Computed values

crystal  symmetry  functional  bulk elastic modulus [GPa]  observed
Ba19Se21  P-1  r2SCAN+rVV10  38  -
Bi2VSbO6(SeO4)2  P-31c  r2SCAN+rVV10  58  -
GeV2O7  P-421m, #113  r2SCAN meta-GGA  38  -
NpB6O12  R-3, #148  r2SCAN+rVV10  51  -
FeNi5Ge3  P63/mcm, #193  r2SCAN meta-GGA  179  -
Cs3TeSe  P-6, #174  r2SCAN+rVV10  14  -
CsRbKSnBS5  P-1, #2  r2SCAN+rVV10  18  -
ErCuOS  R-3m, #166  r2SCAN meta-GGA  127  -
MgSi4C3N2  I-4m2  r2SCAN+rVV10  214  -
wurtzite BeTe  P63mc, #186  r2SCAN+rVV10  61  BeTe (F-43m): bulk modulus = 66.8 GPa
Cs2Ti2O5  C2/m, #12  r2SCAN+U+rVV10  65  -
ZnNiP2S6  P21/c, #14  r2SCAN+rVV10  49  -
LaZr35  P6/mmm, #191  r2SCAN meta-GGA  94  -
Pd3Cd  P63/mmc, #194  r2SCAN meta-GGA  152  -
ZnSiO3 ilmenite  -  r2SCAN meta-GGA  215  bulk modulus = 216 GPa (powder, static compression to 12 GPa)
AlVO4  P-1, #2  r2SCAN meta-GGA  122  -
Heusler LiIrGa2  -  DFT-LDA  150  -
Ni2TlP2  I4/mmm, #139  r2SCAN meta-GGA  49  -
CaSb2O4  P42/mbc  r2SCAN meta-GGA  40  -
TbAlSi2  P-3m1, #164  r2SCAN meta-GGA  85  -
TlPd2O4  I41/a, #88  r2SCAN meta-GGA  138  -
Hf2CuZnGe2  Immm, #71  r2SCAN meta-GGA  136  -
InSnF5  P2/c, #13  r2SCAN meta-GGA  25  -
Sc4AsS4  I4/m, #87  r2SCAN meta-GGA  79  -